Calculated properties

CHGNet 0.3.0 (machine-learned potential) predicts that AlB2-type ScB2 in P6/mmm has a volume of 10.1 Å3/atom. In the lab, it shows a volume of 10.08 Å³/atom (diffraction).

PET-MAD-S 1.6 (machine-learned potential) predicts that TiWAl6 in C2/m (+1.5% axial strain in the [010] direction) has a volume of 15.2 Å3/atom.

SevenNet-0 (machine-learned potential) gives L10 PdPt in P4/mmm a volume of 15.6 Å3/atom.

MACE-MPA-0 (machine-learned potential) predicts that CdZnTe2 in R3m ((0001) biaxial strain, ε = -0.75%) has a volume of 32.9 Å3/atom.

DFT-PBE gives SnSi3O8 in Pmm2 (-1% axial strain in the [001] direction) a first-shell Si bond distance (max.) of 1.960 Å and an average strain perpendicular to the loading direction of 0.364 %.

DFT-PBEsol predicts that Y3Au3Sb4 in I-43d (biaxially strained by +2.4% in the (001) plane, cell otherwise fixed) has an average electron effective mass of 0.27 m_0.

hybrid DFT (HSE06) predicts that half-Heusler TiPtGe in F-43m has a theoretical minimum direct band gap of 2.591 eV.

DFT-PBEsol gives a free-standing 2D crystal of BiInSb4Te9 (under an in-plane biaxial strain of -1.6%) (remark: doubtful) a CBM depth below vacuum of 4.57 eV.

PBE+U predicts that MnGa2As3O12 in C2 has a highest spin magnetic moment among all atomic sites of 3.860 μB.

DFT-PBEsol predicts that CsCu2Br3 in Cmcm (on the lattice of CsCu2Cl3) has an average electron effective mass of 0.31 m_0.

hybrid DFT (HSE06) predicts that LaBiFe2O6 in R3 (biaxially strained by +1.6% in the (0001) plane, cell otherwise fixed) has a theoretical E_gap of 2.56 eV. As measured, unstrained LaBiFe2O6 (orthorhombic perovskite, Pnma) has a band gap of 2.17 eV (ceramic, UV-Vis-NIR diffuse reflectance).

MACE-MPA-0+D3(BJ) (machine-learned potential) gives LiBiHfTiO6 in F-43m (remark: without LO-TO splitting) a highest phonon wavenumber at q = 0 (without LO–TO splitting) of 891 1/cm.

PBEsol+U gives Pb2SnTiO6 in Fm-3m ((001) biaxial strain, ε = -0.75%) a volume of 12.7 Å3/atom.

DFT-PBEsol predicts that Ti6CN5 in P2/m ((001) biaxial strain, ε = +2.4%) has a volume of 9.7 Å3/atom.

rigid-ion Morse (force field) gives karrooite (magnesium dititanate) ((100) biaxial strain, ε = +1%) a volume of 11.8 Å3/atom. In the lab, unstrained MgTi2O5 (Cmcm) shows a volume of 11.37 Å³/atom (diffraction).

MACE-MPA-0 (machine-learned potential) gives niobium monotelluride (NbTe) in P63/mmc a volume of 24.2 Å3/atom.